DFT results

La3NOSe2 (space group C2/m)
functional: LDA
remark: doubtful: it includes the strain energy of another functional's geometry
formation energy: -2.4 eV per atom

ordered Ga0.5Al0.5Te0.125Se0.875 (space group P3m1), [11-20] axis strained uniaxially by +1%
functional: r2SCAN+D3(BJ)
calculated smallest direct gap: 1.440 eV

Nb2AuC (space group P63/mmc)
functional: HSE
density of states within about 0.2 eV of the Fermi level: 0.441 states/eV per atom
shear modulus (Hill average): 82.73 GPa
Young's modulus (Hill average): 219.3 GPa
elastic constant C11: 330.7 GPa
elastic constant C12: 130.7 GPa
elastic constant C13: 159.9 GPa

KLiTe (space group P4/nmm)
functional: GGA-PBEsol
volume: 29 Å³ per atom
observed: volume 30.12 Å³/atom (diffraction)

AlCu2ScSe4 (space group I-42m)
functional: GGA-PBEsol
bulk modulus: 70 GPa

CaK2Te2 (space group Ibam)
functional: r²SCAN
calculated smallest direct gap: 3.024 eV

ordered In0.6Al0.4As0.6Sb0.4 (space group R3m), +1.5% (10-10) biaxial strain
functional: MACE-MPA-0 (machine-learned potential)
energy relative to the unstrained cell: 3.400 meV/atom
mean in-plane stress, positive in tension: 1.208 GPa

ordered GaAs0.8Sb0.2 (space group R3m), under 6 GPa
functional: HSE
volume: 22 Å³ per atom